First-principles data

Task: estimate the r2SCAN+D3(BJ) result for monoclinic ZrS2Br2 (C2/m) (+2% biaxial strain in the (001) plane, other dimensions held).
Answer: computed smallest valence-to-conduction band gap at the same k-point 1.704 eV

Q: What does GGA-PBEsol give for HfSnPtSe6 (R3) (at 4.5 GPa) (remark: doubtful: the gap is so narrow that the bands may be crossed or inverted)?
A: The computed smallest valence-to-conduction band gap at the same k-point is 0.797 eV.

Task: estimate the DFT-LDA result for trigonal Cs3Cl2I (P-3m1).
Answer: computed smallest valence-to-conduction band gap at the same k-point 3.483 eV

Task: estimate the HSE03 result for tetragonal LiCd2GaS4 (I-42m) (+1.5% biaxial strain in the (001) plane).
Answer: computed smallest valence-to-conduction band gap at the same k-point 2.860 eV, strain-induced change in total energy 1.515 meV atom⁻¹ and direction-averaged in-plane stress σ_ip (positive for tension) 0.700 GPa

Task: estimate the HSE06 hybrid DFT result for orthorhombic ordered Ba0.5Ca0.5Ga2O4 (Imm2) (at 20 GPa).
Answer: computed smallest valence-to-conduction band gap at the same k-point 5.306 eV

Task: estimate the WC result for cubic Li2AuI (Fm-3m) (remark: doubtful: the gap is so narrow that the bands may be crossed or inverted).
Answer: computed smallest valence-to-conduction band gap at the same k-point 0.029 eV

Task: estimate the GW (G0W0@r2SCAN) result for tetragonal AgInTe2 (I-42m) (-1% biaxial strain in the (110) plane).
Answer: computed smallest valence-to-conduction band gap at the same k-point 1.841 eV
As measured, unstrained AgInTe2 (I-42d) has a smallest direct gap of 1.12 eV (300 K, absorption).

Q: What does HSE06 hybrid DFT give for LiYS2 (I41/amd)?
A: The computed smallest valence-to-conduction band gap at the same k-point is 2.940 eV.

Q: What does HSE06 hybrid DFT give for monoclinic CuNbO3 (C2/m)?
A: The computed smallest valence-to-conduction band gap at the same k-point is 2.251 eV.
Experiment gives it a smallest direct gap of 2.09 eV (powder, diffuse reflectance).

Q: What does GW (G0W0@r2SCAN) give for Cd5Hg2S6Se (Imm2)?
A: The computed smallest valence-to-conduction band gap at the same k-point is 0.979 eV.

Task: estimate the CAM-B3LYP result for HfSiC2 (Cm) (on the lattice of TiSiC2) (remark: doubtful: a control may not isolate what it is meant to, or may not be quite as described).
Answer: computed smallest valence-to-conduction band gap at the same k-point 4.377 eV

Q: What does HSE06 hybrid DFT give for TiRhSb (F-43m) (on the lattice of TiRhBi)?
A: The computed smallest valence-to-conduction band gap at the same k-point is 2.250 eV.